Computed values

- scandium hafnium nitride Sc4HfN5 (Immm, orthorhombic), (105) surface: DFT-r2SCAN work function 2.32 eV
- fcc Au(211): RPBE work function 4.94 eV; vs experiment: Au (fcc, Fm-3m): work function = 5 eV (UPS)
- AlB2-type MnB2 (P6/mmm, hexagonal): DFT-r2SCAN density 5.38 g/cm³, energy above competing phases 3 meV/atom, cohesive energy 5.54 eV/atom, states at Fermi level 0.08 per eV per atom; vs experiment: density = 5.3 g/cm³ (hexagonal, 298 K)
- barium zinc oxide BaZnO2 (P3121, trigonal): DFT-r2SCAN density-of-states mass of the electrons 0.40 mₑ, density-of-states mass of the holes 4.88 mₑ, electrons' least distance to the next band, among the states near their edge 1.48 eV, electron mass in the lightest direction 0.38 mₑ, electron mass in the heaviest direction 0.42 mₑ, distance from the electrons' edge to the other spin's 0.00 eV